DFT results

formula & space group & system & method & result & expt. \\
\hline
S$_{2}$W & P6$_{3}$/mmc & +1.5% shear, axes [11-20] and [0001] & PBE+D3(BJ) & computed bandgap 0.89 eV & unstrained S2W (2H, P63/mmc): band gap = 1.35 eV (single crystal, 300 K, indirect, optical absorption) \\
PbPd$_{2}$Y$_{2}$ & P4/mbm & - & PET-OMat-S (machine-learned potential) & E$_{form}$ -0.85 eV/atom & - \\
thortveitite-type Ge$_{2}$In$_{2}$O$_{7}$ & C2/m & +1% uniaxial deformation along [010] & TPSS & hole effective mass (harmonic mean over directions) 1.311 m₀ & - \\
fluorite-type O$_{2}$Si & - & - & DFT (PBEsol) & softest optical mode frequency at q = 0 (negative if unstable) 286.8 cm⁻¹; relative permittivity ε$_{r}$ (electronic contribution, averaged over directions) 4.356 & O2Si (phase not stated): electronic permittivity = 2.3 (from n squared) \\
epsilon-InSe & - & biaxial ε$_{∥}$ = +1.5%, (0001) plane & PBE+D4 & computed bandgap 0.00 eV & unstrained InSe (P-6m2): band gap = 1.31 eV (4 K, near-band-edge photoluminescence peak) \\
SnGe2SiO8 & P2/m & +0.5% biaxial strain in the (001) plane & HSE06@PBE & computed smallest direct gap 3.524 eV & - \\
O$_{2}$Ti & P4$_{2}$/mnm & constrained to the SnO$_{2}$ lattice & DFT-LDA & computed smallest direct gap 1.483 eV & unstrained O2Ti (rutile, P42/mnm): smallest direct gap = 3.2 eV \\
C$_{4}$PbSi$_{3}$ & Cm & - & PET-MAD-S 1.6 (machine-learned potential) & mean atomic volume 12.2 Å³ per atom & - \\